With HSE06, we obtain for triclinic Ag$_2$PO$_4$ (#2) a theoretical least direct gap of 0.80 eV.
Calculations on BaCd2O3 (Pmmn) with r2SCAN yield a theoretical least direct gap of 1.59 eV.
With HSE06, we obtain for CaSn(AsO4)2 (C2/m) a theoretical least direct gap of 4.42 eV, a theoretical band gap with spin-orbit coupling of 4.32 eV and a theoretical least direct gap with spin-orbit coupling of 4.42 eV.
With HSE06, we obtain for beta-ZnMoO$_4$ a theoretical least direct gap of 3.57 eV and a theoretical band gap with spin-orbit coupling of 3.55 eV. Measurements on ZnMoO4 (P2/c) find a band gap of 3.17 eV (powder, diffuse reflectance).
Calculations on triclinic KTlCuBr$_6$ (#1) with HSE06 yield a theoretical least direct gap of 2.31 eV and a theoretical band gap with spin-orbit coupling of 2.14 eV.
With HSE06, we obtain for rhombohedral RbGdTeS (#160) a theoretical least direct gap of 2.03 eV and a theoretical band gap with spin-orbit coupling of 1.81 eV.
With r2SCAN, we obtain for triclinic Mg$_2$As$_2$O$_5$ (#2) a theoretical least direct gap of 3.55 eV.
Calculations on triclinic C$_{12}$H$_{23}$Al$_2$NO (#2) with HSE06 yield a theoretical least direct gap of 5.05 eV and a theoretical band gap with spin-orbit coupling of 5.03 eV.